Within revPBE, GdRu2 in P63/mmc is found to have a net magnetic moment of 2.3 μB per atom. Measurements on it find a saturation moment per atom of 2.12 μB (C14).
Within LDA, Ni2Mo3O8 in P63mc is found to have a net magnetic moment of 0.0 μB per atom.
inverse spinel CoGa2O4 in Imma was studied in PBE+D3 (remark: D3 may have made this false; in its own antiferromagnetic order), where its net magnetic moment equals 0.0 μB per atom.
Pd2HfIn in Fm-3m was studied in HSE06, where its net magnetic moment equals 0.1 μB per atom.
TbMnO3 in Pnma was studied in HSEsol (remark: in its own antiferromagnetic order; 4f moments left out), where its net magnetic moment equals 0.0 μB per atom.
cubic TiH2 was studied in r²SCAN, where its net magnetic moment equals 0.1 μB per atom.
Within HSE06, YbAs in Fm-3m is found to have a net magnetic moment of 0.3 μB per atom.
Within vdW-DF2, orthorhombic perovskite SmFeO3 (remark: in its own antiferromagnetic order; 4f moments left out) is found to have a net magnetic moment of 0.0 μB per atom. When it is measured, the saturation moment per atom is 0.0082 μB (orthoferrite, in a saturating field, weak ferromagnetic moment of canted antiferromagnet).
Within HSE06+D3, ScOs2 in P63/mmc is found to have a net magnetic moment of 0.1 μB per atom.
Within rVV10, CsGdCdSe3 in Cmcm (remark: in its own antiferromagnetic order) is found to have a net magnetic moment of 0.0 μB per atom.
Within B3LYP, BaFe2Se3 in Pnma (remark: in its own antiferromagnetic order) is found to have a net magnetic moment of 0.0 μB per atom.
Within PBE, cubic perovskite TlMnCl3 (remark: in its own antiferromagnetic order) is found to have a net magnetic moment of 0.0 μB per atom.
K2EuSiSe5 in P21/c was studied in vdW-DF2 (remark: in its own antiferromagnetic order), where its net magnetic moment equals 0.0 μB per atom.
naquite (FeSi) was studied in PBEsol, where its net magnetic moment equals 0.0 μB per atom. In experiments on FeSi (phase not stated), the saturation moment per atom is 0.1 μB (5 K, disordered alloy, per Fe atom, magnetisation measurements).
Within r2SCANh, α-Ce3Al is found to have a net magnetic moment of 1.1 μB per atom.
Within PBE, Zr2Co in I4/mcm is found to have a net magnetic moment of 0.0 μB per atom.
perovskite RbMnF3 in Pm-3m was studied in PBE0 (remark: in its own antiferromagnetic order), where its net magnetic moment equals 0.0 μB per atom.
Within r2SCAN+rVV10, Mo5Ge3 in P63/mcm (remark: in its own antiferromagnetic order) is found to have a net magnetic moment of 0.0 μB per atom.
Within r2SCAN+rVV10, Li3NiCoMnO6 in C2 (remark: in its own antiferromagnetic order) is found to have a net magnetic moment of 0.0 μB per atom.
Within LDA, C15 SmRh2 (remark: 4f moments left out) is found to have a net magnetic moment of 0.0 μB per atom. When it is measured, the saturation moment per atom is 0.177 μB (cubic Laves).
Within r2SCANh, kamiokite (Fe2Mo3O8) (remark: in its own antiferromagnetic order) is found to have a net magnetic moment of 0.0 μB per atom.
CdI2-type TiCl2 in P-3m1 was studied in LDA, where its net magnetic moment equals 0.0 μB per atom.
Within RPBE, Mn3Al2Si3O12 in Ia-3d (remark: in its own antiferromagnetic order) is found to have a net magnetic moment of 0.0 μB per atom.
GdPt in Pnma was studied in rev-vdW-DF2, where its net magnetic moment equals 3.6 μB per atom. Experimentally, it has a net moment of 3.35 μB/atom (at 4.2 K, from the spontaneous magnetisation).